Simulation summary

We ran r2SCAN on monoclinic Mg2CdSnO4 in Pm, No. 6 (under an applied pressure of 2 GPa) and found that its theoretical band-gap energy is 0.8 eV. When TaWMoS6 in P3m1 (+0.75% biaxial strain in the (0001) plane) is calculated with rVV10, the volume per atom is 19 Å³ per atom. When Ni2ZnGe in Fm-3m (at 3 GPa) is calculated with PBEsol, the cell parameter a is 5.689 Å, the ρ_calc is 9.214 g/cm³ and the ⟨dNN⟩ is 2.463 Å. When rutile (titanium(IV) oxide) (biaxial ε∥ = -1.5%, (001) plane) is calculated with GFN1-xTB (tight binding), the strain energy is 3.356 meV atom⁻¹ and the average in-plane stress (tensile positive) is -3.976 GPa. We ran rSCAN on hexagonal WSi2 in P6222 (remark: doubtful: the gap is so narrow that the bands may be crossed or inverted) and found that its theoretical band-gap energy is 0.1 eV. Measurements on WSi2 (hexagonal, P6222) find a band gap of 0.4 eV (film, thermal gap from intrinsic region above 800 K, metastable phase, sheet resistivity vs temperature). We ran MACE-MPA-0 (machine-learned potential) on trigonal Zn3S2Se in P3m1, No. 156 (biaxial ε∥ = +1.2%, (0001) plane) and found that its volume per atom is 22 Å³ per atom. When cubic elemental antimony in Pm-3m, No. 221 is calculated with LDA, the volume per atom is 29 Å³ per atom. Experimentally, Sb (Pm-3m) has a volume of 31.55 Å³/atom (diffraction). When tetragonal Cd2ZnTe3 in I-4m2, No. 119 (biaxial ε∥ = -1%, (001) plane) is calculated with PBE, the lattice strain Δd/d0 of the (001) planes is 1.200 %. We ran PET-OMat-S (machine-learned potential) on tetragonal ordered HgSe0.8Te0.2 in I-4m2, No. 119 and found that its volume per atom is 32 Å³ per atom. When antifluorite dimagnesium plumbide (uniaxially strained by -2% along [110]) is calculated with EAM (force field) (remark: without LO-TO splitting), the maximum zone-center phonon frequency (no LO-TO splitting) is 160 cm⁻¹. We ran SevenNet-l3i5 (machine-learned potential) on monoclinic ordered Mg0.5Zn0.5O in C2/m, No. 12 and found that its volume per atom is 13 Å³ per atom. When Co4B3 in C2/c is calculated with PBE, the total magnetic moment per atom is 0.2 μ_B/atom. We ran HSE06 on a 2D sheet of BiSbS3 and found that its theoretical band-gap energy is 1.4 eV. We ran PBE0@PBE on a 2D sheet of PbSnO2 (under an in-plane biaxial strain of +0.8%) and found that its theoretical min. direct gap is 4.089 eV. When NaAuSe in P4/nmm is calculated with PBEsol, the wavenumber of the lowest-lying optical phonon at the Brillouin zone centre (negative if imaginary) is -55.23 cm⁻¹. When monoclinic CoPt3Si4 in Pm, No. 6 is calculated with PET-OMat-S (machine-learned potential), the enthalpy of formation is -0.6 eV atom⁻¹.